DFT results

Q: What does hybrid DFT (HSE06) give for Ag2S3Si [No. 36]?
A: The calculated largest Eg near the Fermi energy is 2.429 eV and the calculated HOMO-LUMO energy gap ΔEHL is 2.429 eV.

Q: What does DFT-LDA give for the (010) surface of Be2ZnTe3 [Cc] (18.3 Å film)?
A: The electron affinity (EA) is 3.4 eV.

Task: estimate the DFT-LDA result for SnTi3 [No. 221].
Answer: density of states within about 0.4 eV of the Fermi energy 1.536 states/eV per atom

Q: What does HSEsol give for a (001)-oriented GeLa4Sb surface [No. 11] (8.6 Å thick)?
A: The density of states within about 0.2 eV of the Fermi energy is 1.047 states/eV per atom.

Task: estimate the MACE-MPA-0 (machine-learned potential) result for Al2Cu4Zr3 [No. 12].
Answer: volume per atom 16 A^3/atom

Q: What does GFN1-xTB (tight binding) give for a neutral Si vacancy (site 2 of 5) in SnSi5CGe5 [Pmm2] (48-atom cell)?
A: The density of states within about 0.4 eV of the Fermi energy is 0.248 states/eV per atom.

Task: estimate the r²SCAN+SOC result for a (001)-oriented Au3La2Pd2 surface [No. 12] (20.1 Å thick).
Answer: surface energy γ 1.2 J m-2

Q: What does DFT (PBEsol) give for Cs2BaSrTe2F2 [P4mm] (remark: doubtful)?
A: The reciprocal of the direction-averaged inverse hole effective mass is 1.062 mₑ.

Task: estimate the DFT (r2SCAN) result for the (100) surface of CeCoSb2 [P4/nmm] (6.5 Å film) (remark: doubtful).
Answer: density of states within about 0.2 eV of the Fermi energy 0.810 states/eV per atom, spin polarization near the Fermi level 12.44 % and largest local magnetic moment (spin contribution) 1.319 Bohr magnetons

Q: What does DFT (PBEsol) give for a (110)-oriented Ni4Si surface [No. 87] (11.5 Å thick)?
A: The work function φ is 4.6 eV.

Task: estimate the hybrid DFT (HSE06) result for neutral antisite Si on the Mo sublattice (15-fold site) in Mo9NiSi6 [No. 5] (32-atom simulation cell, with respect to the elemental phases) (remark: doubtful: it includes the strain energy of another functional's geometry).
Answer: ΔEf 1.6 eV

Q: What does DFT (PBEsol) give for Ca2Ni2Zn [No. 71]?
A: The volume per atom is 18 A^3/atom.

Task: estimate the DFT (PBEsol) result for a neutral vacant Ni site (next to 2 Mo and 10 Ni) in MoNi8 [No. 139] (27-atom cell, Mo-rich growth conditions).
Answer: ΔEf 1.7 eV

Q: What does hybrid DFT (HSE06) give for a neutral vacant Ag site (site 1 of 5) in Ag14InSn [No. 123] (32 atoms/cell)?
A: The density of states within about 0.4 eV of the Fermi energy is 0.260 states/eV per atom.

As measured, undoped Sr2YTaO6 (P21/c) has an optical gap of 4.7 eV (at room temperature, from the onset of optical absorption).
Q: What does hybrid DFT (HSE06) give for a Hf substitutional on Ta in double perovskite strontium yttrium tantalate (1 out of 4)?
A: The calculated largest Eg near the Fermi energy is 4.845 eV, the calculated HOMO-LUMO energy gap ΔEHL is 0.483 eV, the net spin magnetization integrated over the cell is 1 Bohr magnetons and the largest local magnetic moment (spin contribution) is 0.245 Bohr magnetons.

Q: What does r²SCAN+D4 give for a (001)-oriented AgAl surface [No. 227] (6.0 Å thick) (remark: doubtful)?
A: The density of states within about 0.2 eV of the Fermi energy is 0.309 states/eV per atom.